trigonal LiPbIrF6 (P312) was studied in HSE, where its calculated band gap equals 3.81 eV.

Within GGA-PBE, RbZr2F9 (P-3m1) is found to have a volume of 23.2 Å³/atom.

β-gallium monotelluride was studied in r2SCAN+D4, where its volume equals 30.7 Å³/atom. Measurements on GaTe (C2/m) find a volume of 29.94 Å³/atom (diffraction).

cubic Tl2SiF6 (thallium fluorosilicate) (Fm-3m) was studied in r²SCAN, where its volume equals 16.7 Å³/atom.

orthorhombic BaHgS2 (Pmc2_1) was studied in HSE, where its calculated least direct gap equals 2.05 eV.

tetragonal Ra2FeMoO6 (I4/mmm) was studied in r²SCAN (remark: the magnetic order is undecided), where its net magnetic moment equals 0.40 μB/atom.

Within r²SCAN, orthorhombic Y2ReC2 (Pnma) is found to have a volume of 16.6 Å³/atom.

Within r²SCAN, BaAu2Pb2 (I4/mmm) (no spin) is found to have a volume of 29.2 Å³/atom.